Simulation summary

Q: What does r2SCAN give for Ga₇N₃As₃Sb (Imm2)?
A: The ΔEf is -0.17 eV atom⁻¹.

Q: What does HSE06 give for BaSb (Fm3̄m) (remark: doubtful: it includes the strain energy of another functional's geometry)?
A: The energy relative to the P6̄2m phase is 426.5 meV per atom.

Q: What does MACE-MPA-0 (machine-learned potential) give for Sc₄CoPt₂Pd (R3̄m)?
A: The elastic stiffness constant C44 is 40.10 GPa, the Poisson's ratio (Voigt–Reuss–Hill average) is 0.345, the polycrystalline P-wave velocity is 4.491 km/s, the polycrystalline transverse sound velocity is 2.182 km/s and the ΘD (elastic) is 282.6 K.

Q: What does r2SCAN give for Ba2Ag2Zn4GaPb (C2) (-1.6% uniaxial strain along [010])?
A: The volume is 23.9 Å^3/atom.

Task: estimate the HSE06 result for TiMoIr₂Co₄ (Amm2).
Answer: density of states N(E) averaged over approximately EF ± 0.2 eV 0.338 states/eV per atom

Q: What does r2SCAN+rVV10 give for HgInBr₄ (P1̄)?
A: The ΔEf is -0.98 eV atom⁻¹.

Q: What does HSE06 give for Rb2NbSeCl5 (I4mm)?
A: The calculated lowest direct band-gap energy E_dir is 2.730 eV and the median optical excitation energy is 8.327 eV.

Task: estimate the r2SCAN+D3(BJ) result for InSiS₃ (P3̄1m).
Answer: CBM effective mass 0.23 m_e

Task: estimate the r2SCAN result for Fe2CoGe (F-43m) (+1% biaxial strain in the (110) plane).
Answer: magnetization M 1.50 μ_B/atom
When unstrained Fe2CoGe (F-43m) is measured, the saturation moment per atom is 1.35 μB (polycrystal, 5 K, SQUID magnetometry at 5 T).

Q: What does r2SCAN give for Hf3In5 (Pmmm)?
A: The ΔEf is -0.22 eV atom⁻¹.

Task: estimate the PET-OMat-S (machine-learned potential) result for NiAu5Ga2Bi2 (P3m1) (remark: doubtful: it relaxed to a cell whose proportions differ from the given one's by over 8%).
Answer: volume 22.2 Å^3/atom

Task: estimate the PBEsol result for Co₄N (Pm3̄m).
Answer: density of states N(E) averaged over approximately EF ± 0.2 eV 1.348 states/eV per atom, near-EF spin polarization -78.79 %, largest single-site spin moment (m_max) 1.899 μ_B, E_MCA (positive: easy axis, negative: easy plane) 0.000 meV per atom, uniaxial magnetocrystalline anisotropy constant Ku (positive for easy axis) 0.000 MJ/m³ and element-resolved orbital moment for the most magnetic element 0.064 μ_B
Experimentally, Co4N (Pm-3m) has an ordered moment of 1.48 μB (film, for Co, 300 K, XMCD).

Q: What does HSE06 give for ordered Hg₀.₂₅Zn₀.₇₅S₀.₂₅Se₀.₇₅ (Cm) (+1.2% (001) biaxial strain)?
A: The calculated Eg is 1.58 eV.

Q: What does MS-PBEl give for SrLaPt2P2 (P-3m1) (-2% biaxial strain in the (0001) plane)?
A: The volume is 21.2 Å^3/atom.

Task: estimate the PBEsol result for MgZnGeSiAs4 (I-4).
Answer: calculated lowest direct band-gap energy E_dir 0.838 eV

Q: What does r2SCAN give for hcp Ru (P6₃/mmc) (+0.8% (0001) biaxial strain)?
A: The unit-cell edge length a is 2.729 Å, the cell parameter along the c axis is 4.250 Å, the D_calc is 12.25 g/cm3, the average nearest-neighbour interatomic distance is 2.645 Å, the shortest Ru–neighbor distance in the first coordination shell is 2.645 Å and the longest Ru bond length in the first coordination shell is 2.729 Å.
In the lab, unstrained Ru (hcp, P63/mmc) shows a = 2.7, c = 4.27 Å (293 K) and a density of 12.41 g/cm³ (298 K, uncertain).

Q: What does HSE06+D3(BJ) give for RbH2I (Pmmn)?
A: The calculated lowest direct band-gap energy E_dir is 5.497 eV.

Task: estimate the PBEsol result for Li₂ZnSiSe₂Te₂ (C2).
Answer: average Li-site bond length (4 nearest neighbors) 2.605 Å

Q: What does PBEsol give for V₃NiN (Pm3̄m) (same cell size and shape as V₃PtN)?
A: The bulk modulus is 205 GPa.

Task: estimate the MS-B86bl result for Ni₆Al₅Si (Cmmm).
Answer: calculated Eg 0.00 eV

Task: estimate the PBEsol result for Mn4N (Pm-3m) (remark: doubtful).
Answer: ΔEf -0.28 eV atom⁻¹
Experimentally, Mn4N (Pm-3m) has a formation enthalpy of -31.2 kcal/mol (298 K).

Q: What does LC-ωPBE give for Ti₂RuNiBi₂ (I4̄2d)?
A: The softest optical mode frequency at q = 0 (negative if unstable) is 81.58 1/cm.

Task: estimate the rSCAN result for ordered Ta₁.₂₅Nb₀.₇₅MnIn (I4mm) (at 7.5 GPa).
Answer: density of states N(E) averaged over approximately EF ± 0.4 eV 0.620 states/eV per atom

Q: What does HSE06 give for Ta₂Nb₂GeP₇ (P1) (remark: doubtful: it includes the strain energy of another functional's geometry)?
A: The ΔEf is -0.70 eV atom⁻¹.

Task: estimate the PBEsol+DMFT result for Sn3PtNi12 (P4/mmm).
Answer: maximum PM-phase persistent d-shell moment 0.263 μ_B, highest instantaneous on-site magnetic moment of the d electrons 1.038 μ_B and quasi-particle mass in units of the bare band mass 1.716

Q: What does rev-vdW-DF2 give for ZrMo₃Se₆Te₂ (P3m1)?
A: The density of states N(E) averaged over approximately EF ± 0.4 eV is 0.541 states/eV per atom.

Q: What does BLYP give for NaAu₅Zn (I4̄m2) (remark: doubtful: the k-mesh, or the interpolation on it, may be too coarse)?
A: The density of states N(E) averaged over approximately EF ± 0.2 eV is 0.259 states/eV per atom.

Task: estimate the WC result for K₂MnCl₄Br₂ (I4/mmm) (-1.2% uniaxial strain parallel to [001]).
Answer: largest single-site spin moment (m_max) 2.938 μ_B

Q: What does LDA give for Ta₈Ru₃Zn (P4/mmm)?
A: The density of states N(E) averaged over approximately EF ± 0.4 eV is 0.763 states/eV per atom.

Q: What does DD-r2SCANH give for MgBe₇S₅Se₃ (P3m1)?
A: The calculated Eg is 4.01 eV.

Task: estimate the HSE06 result for Pb₃Sn₂CdS₆ (C2/m).
Answer: ΔEf -0.50 eV atom⁻¹

Q: What does PBEsol give for SrBaHfVO₆ (F4̄3m)?
A: The volume is 12.7 Å^3/atom.